Calculated properties

AuGa4AlSb6 [P3m1]; PET-OMAD-S (machine-learned potential) (remark: without LO-TO splitting); highest phonon wavenumber at q = 0 (without LO–TO splitting): 312 1/cm
VW2 [I4/mmm], +3% shear strain between [001] and [110]; MACE-MPA-0 (machine-learned potential) (remark: without LO-TO splitting); highest phonon wavenumber at q = 0 (without LO–TO splitting): 283 1/cm
tetragonal Ru2MoHf3 [P4/mmm, No. 123]; DFT-r2SCAN (remark: without LO-TO splitting); highest phonon wavenumber at q = 0 (without LO–TO splitting): 222 1/cm
cubic AlPdRuMn [F-43m, No. 216]; PET-OMat-S (machine-learned potential) (remark: not the ground state; without LO-TO splitting); highest phonon wavenumber at q = 0 (without LO–TO splitting): 284 1/cm
corundum-type Ga2O3, (10-10) biaxial strain, ε = -1.2%; DFT-r2SCAN (remark: without LO-TO splitting); highest phonon wavenumber at q = 0 (without LO–TO splitting): 717 1/cm [experimental value: Ga2O3 (corundum, R-3c): highest zone-centre phonon = 686.7 cm⁻¹ (film, Raman scattering)]
trigonal ordered In0.375Ga0.625Se0.625S0.375 [P3m1, No. 156], (0001) biaxial strain, ε = -0.75%; rVV10 (remark: without LO-TO splitting); highest phonon wavenumber at q = 0 (without LO–TO splitting): 300 1/cm
chalcopyrite MgSiAs2 [I-42d], -0.8% biaxial strain in the (100) plane; DFT-PBEsol (remark: without LO-TO splitting); highest phonon wavenumber at q = 0 (without LO–TO splitting): 393 1/cm
Pd2PtCu [P4/mmm]; DFT-r2SCAN (remark: without LO-TO splitting); highest phonon wavenumber at q = 0 (without LO–TO splitting): 229 1/cm
rock-salt PbSe [Fm-3m, No. 225], -2.4% [111] uniaxial strain; DFT-HSE06 (remark: without LO-TO splitting); highest phonon wavenumber at q = 0 (without LO–TO splitting): 46 1/cm [experimental value: unstrained PbSe (NaCl type, Fm-3m): zone-centre TO phonon = 44 cm⁻¹ (77 K)]
trigonal ordered GaAs0.75Sb0.25 [P3m1, No. 156]; DFT-PBEsol (remark: without LO-TO splitting); highest phonon wavenumber at q = 0 (without LO–TO splitting): 259 1/cm
trigonal PtTiZrS6 [P3m1, No. 156]; rVV10 (remark: without LO-TO splitting); highest phonon wavenumber at q = 0 (without LO–TO splitting): 347 1/cm
Nb4Rh4Ga2BiSb [I-4]; DFT-HSE06 (remark: without LO-TO splitting); highest phonon wavenumber at q = 0 (without LO–TO splitting): 252 1/cm